Computed values

Calculations on tetragonal ordered Al<sub>0.2</sub>Sc<sub>0.8</sub>N (I4/m) (under uniaxial strain of +1.5% in the [001] direction, other dimensions fixed) with PBEsol (remark: doubtful: the gap is so narrow that the bands may be inverted) yield an electron effective mass of 0.25 mₑ.
Calculations on orthorhombic TiGd<sub>2</sub>N<sub>3</sub> (Immm) (biaxially strained by +1% in the (100) plane) with PBEsol yield a mean atomic volume of 13.0 Å³ per atom.
Calculations on ZrNbN2 (P4/mmm) (-1.5% biaxial strain in the (001) plane) with PBE yield a calculated band-gap energy of 0.00 eV.
Calculations on rhombohedral GeCrTe<sub>3</sub> (R-3) (biaxially strained by +1% in the (0001) plane) with PBE+D3(BJ) yield a largest local magnetic moment (spin contribution) of 2.806 μ_B, an E<sub>strain</sub> of 1.453 meV atom⁻¹ and an average in-plane stress (tensile positive) of 0.964 GPa. Experimentally, unstrained GeCrTe3 (layered van der Waals crystal, ferromagnetic, R-3) has an ordered moment of 3 μB (single crystal, for Cr, 10 K, magnetization).
With r2SCAN, we obtain for hexagonal manganese monoantimonide (P6<sub>3</sub>/mmc) a density of states within about 0.2 eV of the Fermi energy of 0.426 states/eV per atom, an avg. Fermi velocity v<sub>F</sub> of 5.938 10⁵ m/s, a spin polarization P close to the Fermi level of 13.30 % and a largest local magnetic moment (spin contribution) of 3.467 μ_B. Measurements on MnSb (P63/mmc) find an ordered moment of 3.3 μB (powder, for Mn, 293 K, form factor extrapolated to H = 0, neutron diffraction).
Calculations on rhombohedral B<sub>2</sub>NP (R3m) (under uniaxial strain of +2.4% in the [0001] direction) with rev-vdW-DF2 yield a mean atomic volume of 9.0 Å³ per atom.
Calculations on trigonal ordered Ga<sub>0.75</sub>Al<sub>0.25</sub>Te<sub>0.125</sub>Se<sub>0.875</sub> (P3m1) (external pressure of 2 GPa) with r²SCAN+D3(BJ) yield a (V − V<sub>0</sub>)/V<sub>0</sub> of -5.469 %.
Calculations on RuGeO4 (Cmmm) with revPBE yield a density of states within about 0.2 eV of the Fermi energy of 0.534 states/eV per atom.
With PBEsol, we obtain for spinel copper thiochromite a magnetic moment per atom of 0.72 Bohr magnetons per atom. In the lab, CuCr2S4 (Fd-3m) shows a saturation moment per atom of 0.654 μB (normal spinel).
With PBEsol, we obtain for trigonal ZnHgMgS<sub>3</sub> (P3m1) (biaxially strained by -0.8% in the (0001) plane) (remark: doubtful) a low-frequency dielectric constant of 11.1.
With PBE+D3(BJ), we obtain for trigonal ordered In<sub>0.5</sub>Ga<sub>0.5</sub>S<sub>0.5</sub>Se<sub>0.5</sub> (P3m1) (biaxially strained by -1.2% in the (0001) plane) a calculated minimum direct band gap of 0.875 eV.
With HSE06@PBE, we obtain for hexagonal lanthanum trichloride (P6<sub>3</sub>/m) (biaxially strained by +1.2% in the (0001) plane) a calculated minimum direct band gap of 6.487 eV. Experimentally, unstrained LaCl3 (P63/m) has an optical gap of 6.53 eV (10 K, luminescence excitation spectrum).
With PBEsol, we obtain for orthorhombic Sn<sub>2</sub>Li<sub>7</sub> (Cmmm) (under uniaxial strain of +1.5% in the [010] direction) a density of states within about 0.4 eV of the Fermi energy of 0.166 states/eV per atom, an E<sub>strain</sub> of 0.528 meV atom⁻¹ and a σ<sub>uniaxial</sub> (tensile > 0) of 0.888 GPa.
With WC, we obtain for phosgenite-type Pb<sub>2</sub>CO<sub>3</sub>Br<sub>2</sub> (external pressure of 2.5 GPa) an electron effective mass of 0.52 mₑ.
With EAM (force field), we obtain for Fe2CoPd (P4/mmm) (-3% biaxial strain in the (001) plane) a mean atomic volume of 12.3 Å³ per atom.
Calculations on monoclinic Hf<sub>3</sub>Si<sub>3</sub>N<sub>8</sub> (Pm) with PET-MAD-S 1.6 (machine-learned potential) yield a lowest optical phonon frequency at Γ (imaginary shown as negative) of 60.49 cm^-1.
Calculations on tetragonal Co<sub>2</sub>GdKO<sub>6</sub> (P4/mmm) with MACE-MPA-0 (machine-learned potential) (remark: without LO-TO splitting) yield a highest phonon wavenumber at q = 0 (without LO–TO splitting) of 496 cm^-1.
With revPBE, we obtain for rhombohedral Cu<sub>2</sub>IrReAs<sub>6</sub> (R-3) (external pressure of 4 GPa) a density of states within about 0.2 eV of the Fermi energy of 0.615 states/eV per atom.
Calculations on monoclinic PtZrS<sub>4</sub> (P2/m) with PBE+D3(BJ) yield a lattice parameter a of 5.625 Å, a cell parameter along the b axis of 3.611 Å, a cell length c of 5.833 Å, a crystallographic density D<sub>x</sub> of 5.818 g/cm^3, an average nearest-neighbor distance ⟨d<sub>NN</sub>⟩ of 2.451 Å and a β (conventional cell) of 92.88 degrees.
With r²SCAN+rVV10, we obtain for H4MnO2Br2 (C2/m) (+3% uniaxial strain along [010]) (remark: not the ground state; doubtful) an electron effective mass of 1.92 mₑ.
With PBE, we obtain for 2H-SiC (P63mc) (-0.75% biaxial strain in the (0001) plane) a lattice parameter a of 3.067 Å, a cell length c of 5.078 Å, a crystallographic density D<sub>x</sub> of 3.220 g/cm^3, an average nearest-neighbor distance ⟨d<sub>NN</sub>⟩ of 1.881 Å, a shortest C–neighbor distance in the first coordination shell of 1.881 Å and a longest C–neighbour distance in the first coordination sphere of 1.904 Å. In experiments on unstrained SiC (α (2H), P63mc), the density is 3.18 g/cm³ (single crystal, whiskers). In experiments on unstrained SiC (α, hexagonal, P63mc), a = 3.082, c = 5.039 Å.
Calculations on rhombohedral ScBN<sub>2</sub> (R3) with PBE+D3(BJ) yield an orientationally averaged effective hole mass (harmonic average) of 1.807 mₑ.
Calculations on trigonal GaIn<sub>7</sub>Al<sub>4</sub>N<sub>12</sub> (P3m1) with PET-OMat-S (machine-learned potential) yield a mean atomic volume of 13.8 Å³ per atom.
With PBEsol, we obtain for hexagonal Ga<sub>2</sub>Ce (P6/mmm) a magnetic moment per atom of 0.14 Bohr magnetons per atom. Experimentally, it has a saturation moment per atom of 0.4667 μB.
With LDA, we obtain for orthorhombic Sn<sub>4</sub>CuAg<sub>11</sub> (Pmm2) (biaxially strained by +2.4% in the (001) plane) (remark: doubtful: the k-mesh, or the interpolation on it, may be too coarse) a density of states within about 0.4 eV of the Fermi energy of 0.255 states/eV per atom.
With PET-OMAD-S (machine-learned potential), we obtain for monoclinic Sn<sub>2</sub>CuAu (C2/m) a mean atomic volume of 20.4 Å³ per atom.
With LDA, we obtain for tetragonal CuPb<sub>2</sub>N<sub>2</sub> (I4/mmm) (remark: doubtful) a density of states within about 0.2 eV of the Fermi energy of 0.324 states/eV per atom.
Calculations on trigonal SnTiS<sub>4</sub> (P3m1) with PBE+D3(BJ) yield a calculated band-gap energy of 0.38 eV.
Calculations on tetragonal V<sub>3</sub>W<sub>2</sub>C<sub>5</sub> (I-4m2) with r2SCAN yield a density of states within about 0.2 eV of the Fermi energy of 0.607 states/eV per atom.
With PBEsol, we obtain for tetragonal NiCoFe<sub>2</sub> (P4/mmm) (+1% (001) biaxial strain, out-of-plane dimension fixed) a magnetic moment per atom of 2.02 Bohr magnetons per atom.
Calculations on hexagonal ordered NaBeAs<sub>0.5</sub>Sb<sub>0.5</sub> (P-6m2) with PET-MAD-S 1.6 (machine-learned potential) yield an elastic stiffness constant C<sub>44</sub> of 15.54 GPa, a VRH Poisson's ratio of 0.196, a longitudinal wave velocity of the polycrystalline aggregate of 4.728 km/s, a shear sound speed (polycrystalline) of 2.908 km/s and an elastic-constant Debye temperature T<sub>D</sub> of 346.6 K.
With PW91, we obtain for orthorhombic AlB<sub>2</sub>P<sub>3</sub> (Cmcm) a calculated minimum direct band gap of 0.754 eV.